Formula  Symmetry  Theory  Result  measured
α-Fe₂O₃  -  hybrid DFT (HSE06)  computed band gap 3.42 eV  band gap 2.2 eV (hematite, direct)
Co₂ZrIn  Fm3̄m  DFT (r2SCAN)  crystallographic density Dx 8.61 g/cc; E_hull (compound itself excluded from the hull) -35 meV/atom; cohesive energy of the solid 4.69 eV per atom; total density of states (TDOS) at EF 0.28 per eV per atom  -
NiMoO₄  I4₁md  r2SCAN+U  crystallographic density Dx 5.62 g/cc; E_hull (compound itself excluded from the hull) 79 meV/atom  -
calcite-type AlBO3  R-3c  evGW0  computed band gap 9.77 eV  -
rock-salt PbSe  -  r2SCAN+rVV10  formation energy per atom -0.67 eV per atom  formation enthalpy -102.93 kJ/mol
C₂N₂S  Cmce  r2SCAN+D4  mean atomic volume 19.6 Å³/atom  C2N2S (Pbca): volume 18.88 Å³/atom (diffraction)
KOsGe₂  R3̄m  r2SCAN+rVV10  formation energy per atom 0.09 eV per atom  -
BaCr₂P₂  I4/mmm  DFT (PBE)  crystallographic density Dx 5.19 g/cc; E_hull (compound itself excluded from the hull) -16 meV/atom; cohesive energy of the solid 4.11 eV per atom; total density of states (TDOS) at EF 0.67 per eV per atom  -
LiMgF₃  R3̄c  r2SCAN0  computed band gap 11.24 eV  -
CsAuCl₃  Pm3̄m  r2SCAN+rVV10  formation energy per atom -1.27 eV per atom  -
alpha-AgF₂  -  DFT (r2SCAN)  maximum atomic magnetic moment μ_max 0.48 μ_B; magnetization 0.00 T; E(lowest non-FM order) − E(FM) -52 meV per magnetic atom  ordered moment 0.7 μB (for Ag)
CrCu₂  Fd3̄m  DFT (PBE)  formation energy per atom 0.24 eV per atom  -
CrVO4  P43  r2SCAN+U  crystallographic density Dx 4.62 g/cc; E_hull (compound itself excluded from the hull) 43 meV/atom  -
MnAlSb2O6  P1  PBE+U+D3  strongest IR peak position 525 cm⁻¹; IR intensity of the strongest mode 2534 km/mol per formula unit; total integrated infrared absorption intensity per unit volume 56.23 km/mol per Å³; ratio of strongest-line to total infrared intensity (I_max/I_tot) 31 %; highest zone-centre vibrational wavenumber excluding the longitudinal-optical (LO) shift 714 cm⁻¹  -
antiperovskite SrPt₃P  -  DFT (r2SCAN)  formation energy per atom -0.94 eV per atom  -
VMoO₅  Cc  DFT (r2SCAN)  computed band gap 0.42 eV  VMoO5 (P4/n): optical gap 0.9 eV (direct allowed plot, lower of two edges, photoacoustic spectroscopy)